Simulation summary

- CaMg2 in P63/mmc, wavelength: 250, thickness: 10: DFT-PBE smallest principal plasma frequency ħω_p 4.29 eV, reflectance (250 nm) 62 %, plasmonic quality factor −ε_1/ε_2 at 250 nm 1.49, lightness in CIE L*a*b* colour space 89, a* value 0.00, color coordinate b* 5
- NaSn2 in P6/mmm, no. 191: DFT-r2SCAN shear elastic modulus 16 GPa, Young's modulus E 42 GPa
- Pr2Ti2O5S2 in I4/mmm, no. 139: DFT-HSE06 (remark: 4f levels left out) calculated smallest direct band-gap energy E_g,dir 2.05 eV
- RbH2IBr2 in Cm, no. 8: DFT-HSE06 calculated smallest direct band-gap energy E_g,dir 5.52 eV
- K2BrCl5 in R-3m, no. 166: r2SCAN+rVV10 net magnetization 0.00 μ_B/atom
- BaCa5I6F6 in Pmm2, no. 25: vdW-DF3-opt2 bulk elastic modulus 26 GPa
- TbPd2Bi in Fm-3m, no. 225: DFT-HSE06 (remark: 4f levels left out) calculated band gap E_g 0.00 eV
- LaBi2O4I in P4/mmm, no. 123: r2SCAN+D4 static relative permittivity 31.7
- Pt2NiGe in P4/mmm: DFT-r2SCAN average volume per atom 13.9 Å³/atom
- TlBiO2 in P2/c, no. 13: DFT-HSE06 calculated band gap E_g 2.58 eV
- MoCoP2 in P63/mmc, no. 194: phonons alone in r2SCAN, at 300 K electron mean free path λ at 300 K (r2SCAN) 5.0 nm
- Ca3CrN3 in P63/m: r2SCAN+rVV10 average volume per atom 16.1 Å³/atom [experimental value: Ca3CrN3 (Cmcm): volume 15.72 Å³/atom (diffraction)]